Simulation summary

compound; symmetry; system; functional; result; experiment
hexagonal gadolinium(III) oxide; P3̄m1; -; r2SCAN meta-GGA; largest atomic spin magnetic moment 6.837 μ_B; -
GaIn; R3̄m; -; DFT (PBEsol); ΔE (vs. C2/m phase) -2.51 meV per atom; -
chalcopyrite beryllium silicon nitride; -; ε = +1.6% along [001], all other strain components zero; HSE06@PBE; calculated band-gap energy 4.90 eV; -
Cd₂HgMgS₄; Amm2; -; DFT (PBE); calculated band-gap energy 0.84 eV; -
As₃In₄P; Pmm2; (001) plane strained biaxially by +1.2%; DFT (PBE); V/N 29.1 Å3/atom; -
B11 TiAg; P4/nmm; -; r2SCAN+SOC; V/N 17.1 Å3/atom; TiAg (P4/mmm): volume = 17.17 Å³/atom (diffraction)
LiInF4; R-3m; -; DFT (PBE); lowest optical-branch frequency at the BZ center (negative for an imaginary mode) -156.8 cm⁻¹; -
YSc2N3; I4/mmm; +1.6% biaxial strain in the (001) plane; rev-vdW-DF2; "total energy per atom referenced to zero strain 7.472 meV per atom; average in-plane stress (tensile positive) 5.833 GPa"; -